DFT results

CsCl-type AlRu, on the lattice of TiRu by WC -> density of states within about 0.2 eV of the Fermi level 0.870 states/eV per atom, mean Fermi velocity 5.159 10⁵ m/s
Ti5CN4 (space group I4/m), -0.8% biaxial strain in the (001) plane by GFN1-xTB (tight binding) -> volume 9 Å³ per atom
Zn2SSe (space group Cm) by LDA (remark: doubtful: it includes the strain energy of another functional's geometry) -> formation energy -0.7 eV per atom
W2Mo (space group P-3m1), -0.75% biaxial strain in the (0001) plane by GGA-PBEsol (remark: without LO-TO splitting) -> highest zone-center phonon frequency 237 cm⁻¹
monoclinic Ge7 Si4 Sn1 (space group Cm, monoclinic), -1.5% biaxial strain in the (010) plane by GFN1-xTB (tight binding) -> energy relative to the unstrained cell 4.626 meV/atom, mean in-plane stress, positive in tension -2.025 GPa
orthorhombic Hf1 O6 Sr2 Ti1 (space group Amm2, orthorhombic), -2.4% uniaxial strain along [100] by MACE-MPA-0 (machine-learned potential) -> energy relative to the unstrained cell 6.026 meV/atom, uniaxial stress, positive in tension -5.989 GPa
monoclinic Al1 As2 Ga4 In1 P4 (space group Cm, monoclinic), +2% biaxial strain in the (100) plane by MACE-MPA-0 (machine-learned potential) -> energy relative to the unstrained cell 8.806 meV/atom, mean in-plane stress, positive in tension 2.997 GPa
orthorhombic Ga1 Nd1 (space group Cmcm, orthorhombic), -2% biaxial strain in the (010) plane by PET-OMat-S (machine-learned potential) -> volume 26 Å³ per atom [lab value: unstrained Ga1 Nd1 (Cmcm): volume 26.04 Å³/atom (diffraction)]
CuAu-I ordered InGaAs₂ (space group P4̄m2, tetragonal) by HSEsol -> theoretical band gap 0.3 eV [lab value: Ga0.5In0.5As (alloy, F-43m): band gap 0.81 eV]
hexagonal Ge1 Pt4 Si1 (space group P6̄m2, hexagonal) by MACE-MPA-0 (machine-learned potential) -> lowest optical phonon at the zone centre (negative if imaginary) -161.5 cm⁻¹
hcp ruthenium metal, at 8 GPa by WC (remark: without LO-TO splitting) -> highest zone-center phonon frequency 282 cm⁻¹
tetragonal B2 C1 Ni2 Pr1 (space group I4/mmm, tetragonal), +2.4% biaxial strain in the (110) plane by GGA-PBEsol -> strain normal to the (110) plane -1.619 %
rock salt tin(II) sulfide by SCAN -> volume 24 Å³ per atom [lab value: volume 24.39 Å³/atom (diffraction)]
orthorhombic Ba1 Co1 F4 (space group Cmc2₁, orthorhombic), -0.5% biaxial strain in the (001) plane by GGA-PBEsol -> largest spin moment on one atom 2.677 μB, energy relative to the unstrained cell 0.307 meV/atom, mean in-plane stress, positive in tension -0.435 GPa [lab value: unstrained Ba1 Co1 F4 (Cmc21): ordered moment 3.4 μB (for Co, 4.7 K)]
Pt1 S2 Se2 Zr1, 2D form, +0.75% uniaxial strain in its plane, at right angles to a shortest lattice vector by revPBE -> mean electron effective mass 0.50 electron masses
monoclinic Al1 As2 Ga4 P3 (space group Cm, monoclinic) by PET-OMAD-S (machine-learned potential) -> elastic Debye temperature 371.6 K
As4 S3 Se3, 2D form, +1% uniaxial strain along a shortest lattice vector by PBE0@PBE (remark: doubtful) -> ionization potential 6.2 eV
monoclinic F9 Ni2 Pb1 Tl1 (space group C2/c, monoclinic) by PBE+U -> largest spin moment on one atom 1.840 μB
rhombohedral Al3 As4 In4 P3 (space group R3m, rhombohedral), +1% biaxial strain in the (0001) plane by PET-OMat-S (machine-learned potential) -> energy relative to the unstrained cell 2.009 meV/atom, mean in-plane stress, positive in tension 1.235 GPa
trigonal Mo2 Se3 Te1 (space group P3m1, trigonal), +0.75% uniaxial strain along [0001] by LDA -> volume 21 Å³ per atom
monoclinic Al4 Ga3 N8 Y1 (space group Cm, monoclinic) by LDA -> mean electron effective mass 0.26 electron masses
KCa4AsO3 (space group P-6m2) by HSE06@PBE -> theoretical smallest direct gap 2.283 eV
monoclinic As3 Cd2 I1 (space group C2/c, monoclinic) by PET-MAD-S 1.6 (machine-learned potential) -> formation energy -0.3 eV per atom
h-LuFeO₃ (space group P6₃cm, hexagonal), -0.8% uniaxial strain along [0001] by GGA-PBE -> largest spin moment on one atom 3.483 μB, energy relative to the unstrained cell 0.308 meV/atom, uniaxial stress, positive in tension -1.305 GPa [lab value: LuFeO3 (P63cm): ordered moment 2.84 μB (for Fe, at 6 K, by neutron diffraction, on a bulk sol-gel sample)]